{"formula": "ordered Ga₀.₈Al₀.₂As₀.₂Sb₀.₈", "sg": "Imm2", "xc": "DFT (PBEsol)", "mean atomic volume [A^3/atom]": 27.5}
{"formula": "Rb₂NaSbO₄", "sg": "I4̄", "xc": "RPA@r2SCAN", "remark": "doubtful: it includes the strain energy of another functional's geometry", "formation energy per atom [eV per atom]": -1.76}
{"formula": "CaAg₂SnS₄", "sg": "I4̄2m", "xc": "r2SCAN meta-GGA", "remark": "doubtful", "harmonic average of the effective mass of holes over crystal directions [m₀]": 0.785}
{"formula": "SnReS₂Se₂", "sg": "P3̄m1", "xc": "rev-vdW-DF2", "mean atomic volume [A^3/atom]": 21.6}
{"formula": "Hf₄Ni₃Zn", "sg": "P4/mmm", "xc": "DFT (PBEsol)", "B0 [GPa]": 152}
{"formula": "CsCl-type GeTe", "xc": "HSE06 hybrid DFT", "calculated band-gap energy [eV]": 0.00, "observed": "GeTe (amorphous): optical gap 0.5 eV (300 K, photon energy where absorption coefficient is 100 cm-1, optical absorption)"}
{"formula": "NbW₄", "sg": "I4/m", "xc": "HSE06 hybrid DFT", "DOS within ~0.2 eV of EF [states/eV per atom]": 0.310, "modulus of rigidity (Hill average) [GPa]": 139.3, "Hill Young's modulus EH [GPa]": 361.6, "C11 [GPa]": 491.7, "C12 [GPa]": 213.1, "C13 [GPa]": 187.3}
{"formula": "HfTi2VO8", "sg": "C222", "case": "+1.6% biaxial strain in the (100) plane, other dimensions held", "xc": "r2SCAN meta-GGA", "net magnetization [μB per atom]": 0.08}
{"formula": "ordered Mg₀.₂₅Zn₀.₇₅Se", "sg": "Cm", "case": "Cm ordering, 46% unlike pairs", "xc": "HSEsol", "calculated band-gap energy [eV]": 2.48}
{"formula": "Co₂NiSi₂", "sg": "R3m", "xc": "DFT-LDA", "DOS within ~0.2 eV of EF [states/eV per atom]": 0.477}
{"formula": "Ti5Co6Cu", "sg": "Immm", "case": "+1.5% uniaxial strain along [001]", "xc": "HSE06 hybrid DFT", "DOS within ~0.4 eV of EF [states/eV per atom]": 0.399, "strain energy per atom [meV per atom]": 2.025, "tension-positive uniaxial stress [GPa]": 3.463}
{"formula": "InS", "sg": "P6₃/mmc", "case": "at a pressure of 8 GPa", "xc": "HSE06+D3", "calculated direct band gap [eV]": 2.150, "harmonic average of the effective mass of holes over crystal directions [m₀]": 0.394, "observed": "InS (orthorhombic, Pnnm) at ambient pressure: smallest direct gap 2.58 eV (single crystal, 10 K, optical absorption)"}
{"formula": "ordered Cs₀.₅Rb₀.₅O₄Br₀.₅Cl₀.₅", "sg": "R3m", "xc": "MN12-SX", "strong-absorption onset (α = 10 μm⁻¹) [eV]": 7.698, "power reflection coefficient at 589 nm [%]": 4.762, "RI at 589 nm": 1.558, "extinction coefficient at 589 nm": 0.000, "RI at 193 nm": 1.723, "extinction coefficient at 193 nm": 0.002}
{"formula": "Ag₂TlNbO₄", "sg": "I4̄2m", "xc": "MS-PBEl", "CBM effective mass [m₀]": 0.66}
{"formula": "BiSeBr", "sg": "P2₁/m", "xc": "DFT-LDA", "mean atomic volume [A^3/atom]": 29.6}
{"formula": "ordered Ga₁.₅Al₀.₅NAs", "sg": "Pm", "case": "cell parameters taken from Ga₃AlN₂P₂", "xc": "r2SCAN meta-GGA", "power reflection coefficient at 589 nm [%]": 27.88, "RI at 589 nm": 3.226, "extinction coefficient at 589 nm": 0.182, "RI at 193 nm": 2.239, "extinction coefficient at 193 nm": 2.517}
{"formula": "Au7Zn2", "sg": "P-31m", "xc": "SevenNet-l3i5 (machine-learned potential)", "modulus of rigidity (Hill average) [GPa]": 7.99, "Hill Young's modulus EH [GPa]": 23.45, "C11 [GPa]": 114.7, "C12 [GPa]": 111.6, "C13 [GPa]": 114.1, "C33 [GPa]": 186.6}
{"formula": "Hf₂ZrSnS₈", "sg": "P2/m", "xc": "BEEF-vdW", "remark": "doubtful: it includes the strain energy of another functional's geometry", "energy relative to the ordered P2 structure [meV per atom]": -0.922}
{"formula": "TaNb5Ir2", "sg": "P-4m2", "xc": "N12", "mean atomic volume [A^3/atom]": 16.8}
{"formula": "D019 MoIr₃", "case": "+3% strain along [11̄00], no Poisson relaxation", "xc": "PET-OMAD-S (machine-learned potential)", "strain energy per atom [meV per atom]": 22.17, "tension-positive uniaxial stress [GPa]": 15.41}
{"formula": "ordered Hf₀.₂₅Zr₀.₂₅Ti₀.₅O₂", "sg": "Cm", "xc": "r2SCAN meta-GGA", "CBM effective mass [m₀]": 0.94}
{"formula": "V₂Fe₃Ni₄", "sg": "C2/m", "xc": "PBEsol+DMFT", "largest long-lived d-shell local moment in the paramagnetic state [Bohr magnetons]": 1.135, "largest instantaneous d-shell magnetic moment [Bohr magnetons]": 2.047, "quasiparticle mass enhancement 1/Z": 2.025}
{"formula": "NaCd₂InSe₄", "sg": "I4̄2m", "xc": "DFT (PBEsol)", "B0 [GPa]": 41}
{"formula": "Ta₅Ag₃", "sg": "C2/m", "xc": "WC", "mean atomic volume [A^3/atom]": 17.4}
{"formula": "BaPbTi₂O₆", "sg": "Amm2", "case": "[010] axis strained uniaxially by +1.6%", "xc": "r2SCAN meta-GGA", "mean atomic volume [A^3/atom]": 12.9}
{"formula": "Hf₅Sb₄", "sg": "I4/m", "xc": "BEEF-vdW", "mean atomic volume [A^3/atom]": 25.0}
{"formula": "TiNbPt₁₄", "sg": "P1̄", "xc": "HSE12s", "calculated band-gap energy [eV]": 0.00}
{"formula": "Pt₅AgP", "sg": "P4/mmm", "xc": "PET-OMat-S (machine-learned potential)", "modulus of rigidity (Hill average) [GPa]": 43.76, "Hill Young's modulus EH [GPa]": 122.1, "C11 [GPa]": 242.7, "C12 [GPa]": 207.8, "C13 [GPa]": 153.7, "C33 [GPa]": 243.5}
{"formula": "Pd₂AuAl", "sg": "P4/mmm", "xc": "PET-OMAD-S (machine-learned potential)", "C44 [GPa]": 72.50, "Poisson's ratio (Voigt–Reuss–Hill average)": 0.373, "longitudinal acoustic velocity (polycrystalline average) [km/s]": 4.335, "isotropic aggregate VS [km/s]": 1.950, "Debye temperature ΘD from the average sound velocity [K]": 266.8}
{"formula": "YbFe2Ge2", "sg": "I4/mmm", "case": "spins ferromagnetic", "xc": "r2SCAN meta-GGA", "remark": "doubtful", "net magnetization [μB per atom]": 1.03}
{"formula": "σ-Ta₂Al", "case": "(001)-plane biaxial strain: -2.4%", "xc": "r2SCAN meta-GGA", "mean atomic volume [A^3/atom]": 16.5}
{"formula": "MnNi₆Zn", "sg": "P4/mmm", "xc": "SevenNet-l3i5 (machine-learned potential)", "modulus of rigidity (Hill average) [GPa]": 70.99, "Hill Young's modulus EH [GPa]": 186.5, "C11 [GPa]": 279.1, "C12 [GPa]": 77.73, "C13 [GPa]": 138.1, "C33 [GPa]": 233.9}